Calculated properties

Bi4Sb2Te9 (C2/m), sheet, 1 layer by PBE+D3(BJ) -> energy of formation -0.10 eV/atom
Ga3Al2As4Sb (R3m), (11-20) surface, 4.1 Å film by PBEsol -> theoretical smallest direct gap 1.668 eV
C14 Laves phase NbFe2 (P63/mmc), Hf substituting for Nb, 8.33% Hf by PBEsol (remark: doubtful) -> density of states within about 0.4 eV of the Fermi level 1.297 states/eV per atom, spin polarisation near the Fermi level 0.60 %, net spin moment of the cell 5.088 μB, largest spin moment on one atom 0.880 μB
galena (PbS) (Fm3̄m, cubic), Te_S, 1 in 16 by PBE -> substitution energy 0.66 eV
CdSbSe₃, V_Se⁰ in a sheet, 30-atom cell by PBE (remark: doubtful) -> electron affinity 4.77 eV
B2 PdIn, (110)-oriented surface, 11.5 Å film by SevenNet-l3i5 (machine-learned potential) -> surface energy 0.52 J/m2
HfTiSi4 (C2/m) by PBE (remark: doubtful: it includes the strain energy of another functional's geometry) -> energy of formation -0.55 eV/atom
Ba₂Ca₂LiMg₃Zn₄ (Pm, monoclinic) by PBE -> mean distance from Mg to its 12 nearest neighbours 3.296 Å, mean distance from Li to its 12 nearest neighbours 3.325 Å
Li₈Cd₄Sn₃Pd (Pm3̄m, cubic) by LAK (remark: doubtful: it includes the strain energy of another functional's geometry) -> energy of mixing from Li2CdPd and Li2CdSn in the Fm-3m structure 13.24 meV/atom
CuNi₃ (Pm3̄m, cubic), (111)-oriented surface, 10.1 Å film by PBEsol -> net moment 0.38 μB/atom
AsP, film with its surfaces parallel to the (112̄0) planes, about 9 Å thick by revPBE -> ionization energy 4.83 eV
Ge-I by LDA -> volume 22.3 Å³/atom; vs lab value: volume 22.64 Å³/atom (298 K, diffraction)
InGaAl₂N₄ (Pm, monoclinic), Mg_Al (site 2 of 2), 1 in 8 by PBEsol+D3 (remark: doubtful: it includes the strain energy of another functional's geometry) -> substitution energy 2.45 eV
PtSeTe (P3m1, trigonal), (112̄0)-oriented surface, 5.9 Å film by PBEsol -> density of states within about 0.2 eV of the Fermi level 0.333 states/eV per atom
CaCl₂ (Fm3̄m, cubic), (110)-oriented surface, 9.4 Å film by PBE -> ionization energy 6.30 eV
TaNb₂N₃ (P6̄m2, hexagonal), C_N (next to 3 Nb and 3 Ta), 16.7% C by r2SCAN -> density of states within about 0.4 eV of the Fermi level 0.247 states/eV per atom
K3NaS2O8 (P-3m1), Rb substituting for K (20-fold site), 1 in 9 by HSE06@PBE -> theoretical widest gap near the Fermi level 7.394 eV, theoretical gap between filled and empty levels 7.394 eV
NbAsO5 (P4/nmm) by PBEsol -> theoretical band gap 3.16 eV
LaAlO₃ (Imma, orthorhombic), Zn_Al, 12.5% Zn by LDA -> net spin moment of the cell 1 μB, largest spin moment on one atom 0.091 μB
Nb₅Se₄ (I4/m, tetragonal) by PBEsol -> density of states within about 0.4 eV of the Fermi level 0.536 states/eV per atom
Hf₂ZrSSe₅ (Cm, monoclinic) by HSE03 -> theoretical band gap 1.01 eV
γ-LiFeO₂, (001)-oriented surface, 8.4 Å film by PBE (remark: not the ground state) -> net moment 0.96 μB/atom
Ba₄Zn₃CdO₄Se₄ (Pm, monoclinic) by PBE (remark: doubtful: the cell and its end members may not have kept one structure) -> energy of mixing from BaZnOSe and BaCdOSe in the Pm structure 2.990 meV/atom
LaB₄C₂ (Amm2, orthorhombic), Zr_La, 1 in 4 by PBE -> lattice constant a 3.924 Å, lattice constant b 5.975 Å, lattice constant c 5.703 Å, mean distance from the doped site to its 24 nearest neighbours 3.010 Å, change in volume per atom -1.051 %
fluorite-type PtAl₂ (Fm3̄m, cubic), V_Pt⁰, 48-atom cell by PBEsol -> density of states within about 0.4 eV of the Fermi level 0.381 states/eV per atom
Ti4Co7Ge6 (Im-3m), neutral Ti vacancy, 34-atom cell by PBEsol -> density of states within about 0.4 eV of the Fermi level 0.627 states/eV per atom
AuCuSn₂ (P3̄m1, trigonal), (112̄0)-oriented surface, 4.2 Å film by RPBE -> density of states within about 0.2 eV of the Fermi level 0.495 states/eV per atom
BaTaSbO₆ (P312, trigonal), (112̄0)-oriented surface, 10.7 Å film by SevenNet-0 (machine-learned potential) -> surface energy 0.82 J/m2
Ti₂AuCu (P4mm, tetragonal) by PET-OMAD-S (machine-learned potential) -> energy of formation -0.33 eV/atom
Na₂LiF₃ (P3̄m1, trigonal) by HSE06@PBE -> theoretical band gap 8.69 eV
Zn₅S₂Se₂Te (I4̄m2, tetragonal), (100)-oriented surface, 8.1 Å film by PBE+D3(BJ) -> electron affinity 3.79 eV
CaMnO₃ (Pnma, orthorhombic), (100)-oriented surface, 10.6 Å film by PBEsol (remark: not the ground state) -> theoretical band gap 0.33 eV; vs lab value: bulk CaMnO3 (Pnma): optical gap 1.55 eV (at room temperature, from the onset of optical conductivity)